Simulation summary

With r2SCAN+rVV10, we obtain for ilmenite-type NaBiO3 a volume of 14.1 Å³/atom. As measured, it has a volume of 14.30 Å³/atom (diffraction).
With r2SCAN meta-GGA, we obtain for Li1 S2 Sb1 in C2/c a density of 3.71 g/cm³, an energy above competing phases of 15 meV/atom and a cohesive energy of 3.28 eV/atom.
Calculations on intermetallic GdHg2 in P6/mmm with r2SCAN meta-GGA yield a net magnetic moment of 2.53 μB/atom.
Calculations on intermetallic Zr5Pb3Bi in P63/mcm (NSP calculation) with r2SCAN meta-GGA yield a density of 10.09 g/cm³, a cohesive energy of 4.75 eV/atom and a states at Fermi level of 0.43 per eV per atom.
With r2SCAN meta-GGA, we obtain for C1 Mg1 N2 in Pnnm a net magnetic moment of 0.00 μB/atom.
With HSE06 hybrid DFT, we obtain for monoclinic ScOF in P21/c a computed least direct gap of 6.55 eV.
With HSE06 hybrid DFT, we obtain for the lithium arsenide Li3As in Fm-3m a computed band gap of 1.78 eV.
With r2SCAN+U, we obtain for MgMn7O8 in P-42m a volume of 13.1 Å³/atom.